formula  space group  system  method  result  experiment
monoclinic ordered MoSe1.5Te0.5  P2/m  -  HSE06+D3  mean spacing of neighbouring layers 6.715 Å  -
tetragonal SnS2  I41/amd  -  PBEsol0+SOC  calculated largest energy gap near the Fermi level 2.724 eV; calculated occupied-unoccupied gap 2.724 eV  SnS2 (P-3m1): band gap = 2.14 eV (300 K, optical absorption)
rhombohedral Sc2GeS (10-10) surface  R-3m  5.4 Å thick film  r²SCAN  E_surf 1.6 J m⁻²  -
hexagonal V4ZnGeC2 (11-20) surface  P-6m2  5.9 Å thick film  GGA-PBEsol  calculated band gap 0.0 eV  -
tetragonal V4Mo3Fe  P4/mmm  neutral Mo monovacancy (8-fold site), 32-atom supercell, elemental reference states  GGA-PBEsol  E_form 3.7 eV  -
Mo6IrPt  Pm-3  Au substituting for Ir, 1 in 4  r²SCAN  substitutional energy 1.0 eV  -
Ta2Nb4C3  Cm  Mo substituting for Nb (site 4 of 4), 1 in 12  GGA-PBEsol  density of states within about 0.4 eV of the Fermi energy 0.429 states/eV per atom  -
monoclinic VNbO4  C2/c  Ni dopant on a vanadium site, substituted fraction x = 1/4  r²SCAN  net spin magnetisation per cell 7 Bohr magnetons; maximum local spin moment 1.647 Bohr magnetons  -
monoclinic Pd2AuAg2In2 (100) surface  C2/m  13.7 Å thick film  r²SCAN  electron work function 4.2 eV  -
monoclinic Y3Cu4Zn2  C2/m  -  HSEsol  calculated band gap 0.0 eV  -
tetragonal VPd  P4/nmm  -  PET-OMat-S (machine-learned potential)  volume 14 A^3/atom  -
TlF  Pbcm  sheet, 1 layer  r2SCAN+rVV10  mean NN distance 2.422 Å; vertical distance between the top and bottom atoms 3.215 Å; a 5.141 Å; lattice parameter b 5.141 Å  -
La2Pd2ZnSn  Pmc21  -  GGA-PBEsol  density of states within about 0.4 eV of the Fermi energy 0.618 states/eV per atom; GH 21.05 GPa; modulus of elasticity (Hill average) 58.31 GPa; max. Γ phonon freq. (computed cell) 167.6 cm-1; alloy formation enthalpy from the Pnma parent compounds LaPdZn and LaPdSn 15.56 meV per atom; isotropic Poisson ratio (VRH) 0.385  -
orthorhombic Ru5Pt2  Immm  -  PET-MAD-S 1.6 (machine-learned potential)  ΔHf 0.1 eV atom⁻¹  -
CaRh3Ga2  P6/mmm  -  HSE  density of states within about 0.4 eV of the Fermi energy 0.392 states/eV per atom  -
trigonal Cs2CoS2F  P-3m1  neutral interstitial F, 24-atom supercell, elemental reference states  r²SCAN  E_form -2.2 eV  -